Computed values

With r²SCAN+rVV10, averaged at 300 K, we obtain for AgPt2Se3 (No. 164) a mean hole mass of 0.85 mₑ.

With r²SCAN+rVV10, averaged at 300 K, we obtain for α-Cs3Sb2Cl9 (No. 164) a mean hole mass of 0.91 mₑ.

With r²SCAN+rVV10, averaged at 300 K, we obtain for TiIrBi (F-43m) a mean hole mass of 0.88 mₑ.

Calculations on ordered CsMg0.5Hg0.5Br3 (No. 225) with r²SCAN+rVV10, averaged at 300 K yield a mean hole mass of 1.95 mₑ.

With r²SCAN+rVV10, averaged at 300 K, we obtain for NaCN (Imm2) a mean hole mass of 4.29 mₑ.

Calculations on Ag4(PO4)I (No. 11) with r²SCAN, averaged at 300 K yield a mean hole mass of 1.50 mₑ.

With r²SCAN+rVV10, averaged at 300 K, we obtain for AgHgGaSe3 (No. 9) a mean hole mass of 0.99 mₑ.

Calculations on 2H-MoSe2 (P63/mmc) with r²SCAN+D4, averaged at 300 K yield a mean hole mass of 1.16 mₑ. In the lab, MoSe2 (P63/mmc) shows a hole mass of 0.6 m_e (monolayer, 80 K, micro-ARPES).